{"formula": "Ge5Si2", "sg": "#12", "xc": "r2SCAN", "calculated width of the largest electronic gap close to EF [eV]": 0.715, "calculated occupied-unoccupied gap [eV]": 0.715}
{"formula": "AlVC2", "sg": "#160", "case": "Ga substitutional on Al, 1 of 7 replaced", "xc": "PBEsol", "lattice parameter a [Å]": 3.253, "cell length c [Å]": 15.31, "ΔV_atom/V_atom [%]": 0.206}
{"formula": "TaNbP2", "sg": "#44", "case": "S substitutional on P (next to 4 Nb and 2 Ta), in-plane biaxial strain of +0.5%, (010)-oriented ({100} in the tetragonal setting), 1 of 18 sites doped", "xc": "LDA", "calculated occupied-unoccupied gap [eV]": 0.000}
{"formula": "BiBr3", "sg": "#162", "case": "Te substitutional on Br, 8.33% Te-doped", "xc": "r2SCAN+rVV10", "calculated width of the largest electronic gap close to EF [eV]": 1.071, "calculated occupied-unoccupied gap [eV]": 0.966}
{"formula": "Fe2As", "sg": "P4/nmm", "xc": "PBEsol", "cell volume per atom [Å³ per atom]": 12, "observed": "volume = 13.10 Å³/atom (diffraction)"}
{"formula": "ThAu2", "sg": "#191", "xc": "r2SCAN", "D(E) averaged from about 0.4 eV below to about 0.4 eV above EF [states/eV per atom]": 0.607}
{"formula": "InAlO3 (11-20)", "sg": "#161", "case": "film thickness 5.2 Å", "xc": "MACE-MPA-0 (machine-learned potential)", "surface formation energy [J/m2]": 1.1}
{"formula": "Ti3NbC2", "sg": "#44", "xc": "r2SCAN", "lattice parameter a [Å]": 6.105, "lattice constant b [Å]": 6.129, "cell length c [Å]": 8.659}
{"formula": "CuGaSSe (010)", "sg": "#9", "case": "film thickness 15.4 Å", "xc": "SevenNet-0 (machine-learned potential)", "surface formation energy [J/m2]": 0.4}
{"formula": "Fe", "case": "(0001)-cut slab, around 10 angstroms thick, outermost iron swapped out for cobalt", "xc": "PBE", "remark": "doubtful", "net magnetic moment μ [μB per atom]": 0.7}
{"formula": "Pb5SeTe4 (100)", "sg": "#12", "case": "film thickness 19.8 Å", "xc": "vdW-DF-cx", "E_vac − E_CBM [eV]": 4.0}
{"formula": "In3GaSbP3", "sg": "#160", "xc": "PBEsol+D3(BJ)-ATM", "enthalpy of formation [eV per atom]": -0.1}
{"formula": "TiO2", "sg": "Pnma", "case": "(001) surface, 13.5 Å film", "xc": "MACE-MPA-0 (machine-learned potential)", "remark": "doubtful", "surface formation energy [J/m2]": 0.8, "observed": "TiO2 (rutile, P42/mnm): mean surface energy = 2.2 J/m² (surface enthalpy)"}
{"formula": "2H-AlN (10-10)", "case": "film thickness 5.4 Å", "xc": "PBEsol", "remark": "doubtful: it includes the strain energy of another functional's geometry", "surface formation energy [J/m2]": 2.1}
{"formula": "Ta3Al2SiC5", "sg": "#1", "xc": "RPBE", "calculated E_gap [eV]": 0.0}
{"formula": "AlB2-type ZrB2", "xc": "r2SCAN", "calculated E_gap [eV]": 0.0}
{"formula": "CdAs", "case": "(010)-cut slab, around 8 angstroms thick, outermost arsenic swapped out for antimony", "xc": "PBE+D4", "E_vac − E_CBM [eV]": 3.7}
{"formula": "ZrTiGe2Si2", "sg": "#5", "case": "Al substitutional on Si (10-fold site), 25% Al-doped", "xc": "r2SCAN", "D(E) averaged from about 0.4 eV below to about 0.4 eV above EF [states/eV per atom]": 0.399}
{"formula": "LaRh2B2C (100)", "sg": "#139", "case": "film thickness 5.8 Å", "xc": "r2SCAN", "remark": "doubtful: it includes the strain energy of another functional's geometry", "surface formation energy [J/m2]": 1.9}
{"formula": "InGaScAlO6", "sg": "#146", "xc": "PBEsol", "remark": "doubtful", "hole effective mass (harmonic mean over directions) [m_0]": 3.008}
{"formula": "TaNbVN3", "sg": "#38", "xc": "PET-OMAD-S (machine-learned potential)", "enthalpy of formation [eV per atom]": -1.3}
{"formula": "BeNi", "case": "(110)-cut slab, around 11 angstroms thick, outermost beryllium swapped out for zinc", "xc": "PBEsol", "calculated E_gap [eV]": 0.0}
{"formula": "AlIn2GaTe2Se2", "sg": "#5", "xc": "MACE-MPA-0 (machine-learned potential)", "enthalpy of formation [eV per atom]": -0.3}
{"formula": "ScAlN2", "sg": "P3m1", "case": "Ca substituting for Sc, 1 in 9", "xc": "PBE", "lattice parameter a [Å]": 3.340, "cell length c [Å]": 5.298, "average distance from the impurity site to the 4 nearest atoms [Å]": 2.244, "ΔV_atom/V_atom [%]": 1.714}